First-principles data

crystal, space group, method, result, measured
Ca3Te2Se, "P63/mmc, hexagonal", HSE, calculated direct band gap 3.45 eV; calculated E_g (with SOC) 2.14 eV, -
GeSb2Br2, "P-3m1, trigonal", HSE, calculated direct band gap 0.98 eV, -
BaO (barium oxide), "I41md, tetragonal", HSE, calculated direct band gap 3.85 eV, "BaO (NaCl type, Fm-3m): smallest direct gap = 3.98 eV (single crystal, 2 K, direct gap at X point)"
W3TeSe5, Cmc21, HSE, calculated direct band gap 1.69 eV, -
Cs2La6Ge5Se7, "P1, triclinic", r²SCAN, calculated direct band gap 0.44 eV; calculated E_g (with SOC) 0.07 eV, -
Ba2H3(BH4), "P3m1, trigonal", HSE, calculated direct band gap 3.44 eV, -
LiZnBeAlS4, "Pc, monoclinic", r²SCAN, calculated direct band gap 4.10 eV, -
wadeite-type K2HfSi3O9, -, HSE, calculated direct band gap 6.78 eV; ρ_calc 3.77 g/cc; E_hull (compound itself excluded from the hull) -15 meV per atom, -
Na4Zr3O8, P4132, HSE, calculated direct band gap 6.30 eV; calculated E_g (with SOC) 6.29 eV, -
CuBF4 (copper(I) tetrafluoroborate), "I-4, tetragonal", HSE, calculated direct band gap 3.78 eV; ρ_calc 2.55 g/cc; E_hull (compound itself excluded from the hull) 43 meV per atom, -
Na2CuCr2O8, "P-1, triclinic", r2SCAN+U+rVV10, calculated direct band gap 1.89 eV, -
LiCuCdSiSe4, "P21/c, monoclinic", HSE, calculated direct band gap 2.38 eV; calculated E_g (with SOC) 2.30 eV, -
Sr2MgGeO5, "Ima2, orthorhombic", HSE, calculated direct band gap 2.86 eV, -
GaN (gallium nitride), "P42/mnm, tetragonal", HSE, calculated direct band gap 3.19 eV; calculated E_g (with SOC) 3.19 eV; ρ_calc 5.84 g/cc; E_hull (compound itself excluded from the hull) 51 meV per atom, "GaN (2H, P63mc): band gap = 3.39 eV (direct); GaN (hexagonal, P63mc): band gap = 3.5 eV (0 K); GaN (wurtzite, P63mc): density = 6.15 g/cm³"
TlIn3(OH)8F4, "P-1, triclinic", HSE06+D3, calculated direct band gap 3.65 eV; calculated E_g (with SOC) 3.63 eV; ρ_calc 4.96 g/cc; E_hull (compound itself excluded from the hull) 8 meV per atom, -
orthorhombic scandium tungstate, -, HSE, calculated direct band gap 5.95 eV; calculated E_g (with SOC) 5.83 eV, -
Al2O2(TeO3), "P-1, triclinic", HSE, calculated direct band gap 4.45 eV, -
CdInAlGeP4, I-4, HSE, calculated direct band gap 1.77 eV; calculated E_g (with SOC) 1.74 eV; ρ_calc 4.13 g/cc; E_hull (compound itself excluded from the hull) 12 meV per atom, -
RbKNa2Bi2Si2O7(CO3)2, "P-1, triclinic", HSE, calculated direct band gap 5.08 eV, -
GaTiAsO6, "P321, trigonal", HSE, calculated direct band gap 4.28 eV; calculated E_g (with SOC) 4.25 eV; ρ_calc 5.48 g/cc; E_hull (compound itself excluded from the hull) 59 meV per atom, -
BaGd2O4, "Pnma, orthorhombic", HSE, calculated direct band gap 4.68 eV, -
LiMgZn2GaO5, "C2, monoclinic", HSE, calculated direct band gap 3.87 eV, -
MgZnS2, Pna21, HSE, calculated direct band gap 4.03 eV, -
Al8SnO14, "C2/m, monoclinic", HSE, calculated direct band gap 4.64 eV, -
NaGa5S8, "P-42m, tetragonal", HSE, calculated direct band gap 3.05 eV; calculated E_g (with SOC) 2.72 eV, -
InAlO2, Pna21, HSE, calculated direct band gap 2.38 eV; calculated E_g (with SOC) 1.67 eV; ρ_calc 4.89 g/cc; E_hull (compound itself excluded from the hull) 215 meV per atom, -
ordered Mg0.5Zn0.5O, "Pmc21, orthorhombic", HSE, calculated direct band gap 3.86 eV, "Mg0.5Zn0.5O (alloy, P63mc): band gap = 4.5 eV (film)"
Gd4VO4Se3, "P2/m, monoclinic", HSE, calculated direct band gap 2.21 eV; calculated E_g (with SOC) 2.15 eV, -
Ca2WH6, R-3m, r²SCAN, calculated direct band gap 0.24 eV, -
ordered Hg0.5Cd0.5In2Se4, "F-43m, cubic", r2SCAN+rVV10, calculated direct band gap 0.48 eV, -
InGaAl2P4, Pmn21, HSE, calculated direct band gap 2.45 eV; calculated E_g (with SOC) 2.18 eV, -
ZnInAl2AsSe4, "C2, monoclinic", HSE, calculated direct band gap 2.29 eV; calculated E_g (with SOC) 2.20 eV, -